HISS predicts that Cu1 Ir1 Mo4 Ta1 W1 (Pmm2) ((010) biaxial strain, ε = +2%) has a V/N of 15.5 Å³/atom.

hybrid DFT (HSE06) gives Ag2 Cd1 Se2 Si1 Te2 (Fmm2) a V/N of 28.7 Å³/atom.

PET-MAD-S 1.6 (machine-learned potential) gives SiGe5O12 (Cm) (at 4.5 GPa) a V/N of 12.9 Å³/atom.

r2SCAN+D3(BJ) predicts that Al1 N1 Zr3 (Cmcm) (ε_[001] = +3%, uniaxial) has a V/N of 17.5 Å³/atom.

As measured, Si (Fd-3m) has a volume of 20.02 Å³/atom (298 K, diffraction). Tersoff (force field) predicts that Si (silicon) (C2/m) has a V/N of 21.1 Å³/atom.

HSEsol predicts that C5 Nb1 Zr5 (C2/m) (ε_[001] = +0.75%, uniaxial) has a V/N of 13.5 Å³/atom.

DFT (PBEsol) gives Au1 Cs5 O2 S1 (P4/mmm) a V/N of 35.6 Å³/atom.

HISS gives Al3 Fe4 Mn1 (P4/mmm) (ε_[001] = +1%, uniaxial) (remark: doubtful: it relaxed to a cell whose proportions differ from the given one's by over 8%) a V/N of 14.4 Å³/atom.

DFT-LDA gives Mo1 Nb2 Pt1 (P4/mmm) a V/N of 16.1 Å³/atom.

DFT (r2SCAN) gives Fe4 Ir1 Rh1 Si2 (P-4m2) a V/N of 12.1 Å³/atom.

DFT (PBEsol) gives FePt4Ni4 (I4/mmm) (-1.6% uniaxial strain along [100]) a V/N of 12.6 Å³/atom.

PET-MAD-S 1.6 (machine-learned potential) gives TaNb7 (I4/mmm) a V/N of 18.2 Å³/atom.

SevenNet-l3i5+D3(BJ) (machine-learned potential) gives C3F3BrN2S3 (P21/m) (remark: doubtful: it relaxed to a cell whose proportions differ from the given one's by over 8%) a V/N of 17.1 Å³/atom.

As measured, Ba2 Mn1 Mo1 O6 (Fm-3m) has a volume of 13.62 Å³/atom (diffraction). DFT (r2SCAN) gives Ba2 Mn1 Mo1 O6 (P4/mmm) a V/N of 13.3 Å³/atom.

DFT (PBEsol) predicts that Fe7 Ni1 (Cmmm) ((001) biaxial strain, ε = +3.6%) has a V/N of 11.3 Å³/atom.

GFN1-xTB (tight binding) gives Al1 Pt7 (Fm-3m) (ε_[111] = +1%, uniaxial) a V/N of 16.3 Å³/atom.